MnP-type iridium monosilicide (001) by r²SCAN → γ_surf 2.35 J m⁻²
AlGeSe₃ in R3̄ by HSE06+D3 → heat of formation -0.65 eV/atom
TlAg₃MgTiO₆ in P6̄c2 by HSE → average volume per atom 13.7 Å³/atom
Ni₄Cu₂Be₃Si₃ in I4/mmm by r²SCAN → bulk modulus B 194 GPa
TaNb₂AuC₂S in R3m by r2SCAN, at 300 K with vibrations → V(300 K) from r2SCAN with phonon contributions 14.27 Å³/atom
Ba₂Pt₃Ag₈Cd₆ (101̄0) in R3̄m by r²SCAN → work function 3.70 eV
Mg2GeO4 in Imma by r²SCAN → average volume per atom 10.3 Å³/atom [expt.: Mg2GeO4 (Fd-3m): volume = 10.01 Å³/atom (diffraction)]
Ag3TaS4 in P-43m, (100) surface by r²SCAN (remark: may be polar) → γ_surf 0.50 J m⁻²
CsTa₉Mo₆N₁₈ in P6̄2m by r2SCAN+rVV10 → density ρ 10.36 g/cm^3, energy above the convex hull of competing phases 115 meV per atom, cohesive energy per atom 6.80 eV/atom, total density of states (TDOS) at E_F 0.16 per eV per atom
LuZr₂TaPbC₃ (0001) in P6₃mc by r²SCAN → γ_surf 1.31 J m⁻²
LuB2C2 in Pbam by r²SCAN → density ρ 7.38 g/cm^3, energy above the convex hull of competing phases -11 meV per atom, cohesive energy per atom 6.90 eV/atom, total density of states (TDOS) at E_F 0.16 per eV per atom
InGeAsO₆ in P312 by evGW0 → calculated bandgap 4.83 eV
K₂SrTaO₄F in Cmcm by r²SCAN → heat of formation -2.94 eV/atom
Ca₂FeCrO₅ in Pmc2₁ by r2SCAN+U → average volume per atom 12.4 Å³/atom
Y₄Hf₅N₁₀ in Cm by r²SCAN → average volume per atom 13.5 Å³/atom
scheelite lanthanum orthoniobate by HSE → calculated bandgap 5.78 eV [expt.: LaNbO4 (monoclinic fergusonite, C2/c): band gap = 4.35 eV (powder, UV-vis diffuse reflectance)]
chrysoberyl (beryllium aluminum oxide) by r2SCAN+U → heat of formation -3.32 eV/atom [expt.: formation enthalpy = -2301.2 kJ/mol (orthorhombic, 298 K)]
ScHf3C3 in P2/m by r2SCAN+rVV10 → modulus of rigidity (G) 134 GPa, E 321 GPa
TiNb₃S₆ (101̄) in Pm by r²SCAN → meta-GGA (r2SCAN) adsorption energy for *H 0.56 eV
ScAsS in Pnma by HSE → calculated E_g^dir 0.74 eV, calculated E_g (with SOC) 0.46 eV
InAlN₂ in Pna2₁ by r²SCAN → density ρ 5.54 g/cm^3, energy above the convex hull of competing phases 14 meV per atom, cohesive energy per atom 4.74 eV/atom
Mg₂Pt₄Ge (001) in P4/mmm by r²SCAN → work function 5.13 eV
Be₃TeSe₂ in Cmc2₁ by HSE → calculated E_g^dir 3.61 eV
CuAl3PN5 in P21 by r²SCAN → magnetic moment 0.00 μ_B/atom